Computed values

At the WC level, a sheet of SiP shows an IP of 5.60 eV. When the (110) surface of GaAs (F-43m) is measured, the ionisation energy is 5.4 eV (single crystal, (110) face, cleaved surface, photoelectric yield spectra). According to DFT-PBEsol, a (110)-oriented surface of gallium monoarsenide (GaAs) (12.1 Å film) has an IP of 4.91 eV. According to hybrid DFT (HSE06), a (100)-oriented surface of Cd2ZnS2Se (#44) (8.1 Å film) has an IP of 6.56 eV. In experiments on GeS (orthorhombic (GeS-type, Pnma)), the ionisation energy is 5.7 eV (photoemission). According to DFT (LDA), a sheet of orthorhombic GeS (Pnma) (2 layers) has an IP of 5.28 eV. At the HSE06@PBE level, a (100)-oriented surface of ferroelectric orthorhombic zirconium(IV) oxide (5.3 Å film) shows an IP of 8.52 eV. At the PBE0@PBE level, the (100) surface of tetragonal YOCl (P4/nmm) (7.8 Å film) shows an IP of 7.66 eV. At the LAK level, a free-standing 2D crystal of Bi5SbTe9 shows an IP of 5.31 eV. According to WC, a (11-20)-oriented surface of Mg3STe2 (#164) (8.0 Å film) has an IP of 5.00 eV.